compound, space group, case, experimental value, theory, remark, result
orthorhombic tungsten gallium boride (WGa2B2), #44, -, -, GGA-PBE, -, unit-cell parameter a 3.239 Å; lattice constant b 7.111 Å; unit-cell parameter c 5.583 Å; theoretical density 8.910 g/cc; average distance from each atom to its closest neighbor 2.048 Å; shortest B–neighbor distance in the first coordination shell 1.707 Å
trigonal Fe3Co2Ni intermetallic, #164, -, -, GGA-PBE, -, net magnetic moment μ 2.07 Bohr magnetons per atom
trigonal C7Sn, #156, -, -, GFN1-xTB (tight binding), -, atomic volume 7.5 Å³ per atom
rhombohedral copper bismuth sulfide (CuBiS2), #160, -, CuBiS2 (Pnma): volume = 21.85 Å³/atom (diffraction), PET-MAD-S 1.6 (machine-learned potential), -, atomic volume 23.7 Å³ per atom
rhombohedral ordered In1.5Ga0.5O3, #146, -, -, RPBE, doubtful, m_h* (harmonic average over directions) 1.755 m₀
orthorhombic SnSi3CGe3, #38, +2% [010] uniaxial strain, -, SCAN, -, electronic DOS in a window of about ±0.2 eV centered on the Fermi energy 0.231 states/eV per atom
hexagonal lanthanum osmium silicide (LaOs3Si2), #191, -, -, PET-OMat-S (machine-learned potential), -, compression modulus 203 GPa
ZnGa2S4, Ama2, -, -, PET-MAD-S 1.6 (machine-learned potential), -, atomic volume 21.0 Å³ per atom
tetragonal PbTiO3, #99, +1.5% [100] uniaxial strain, -, HSE, -, theoretical smallest direct gap 3.897 eV
rhombohedral Cu3TeS3Cl, #160, -, "highest zone-centre phonon = 359 cm⁻¹ (powder, Raman)", SevenNet-0 (machine-learned potential), without LO-TO splitting, maximum zone-center phonon frequency (no LO-TO splitting) 314 1/cm
InGa3O6, Cm, +4.5% biaxial strain in the (010) plane, -, GGA-PBE, -, atomic volume 12.7 Å³ per atom
Si3GeSn2, P3m1, -, -, GGA-PBE, -, unit-cell parameter a 4.189 Å; unit-cell parameter c 10.23 Å; theoretical density 4.213 g/cc; average distance from each atom to its closest neighbor 2.461 Å
orthorhombic ZrW intermetallic, #65, -, -, GGA-PBEsol, -, atomic volume 18.0 Å³ per atom
trigonal ytterbium magnesium antimonide (YbMg2Sb2), #164, (0001)-plane biaxial strain: -1.5%, -, GGA-PBEsol, without LO-TO splitting, maximum zone-center phonon frequency (no LO-TO splitting) 254 1/cm
ScAgS2, R3m, -, -, GGA-PBE, -, m_e* 0.67 m₀
vacancy-ordered double perovskite Cs2TeCl6, Fm-3m, -, volume = 31.69 Å³/atom (diffraction), BLYP, -, atomic volume 38.3 Å³ per atom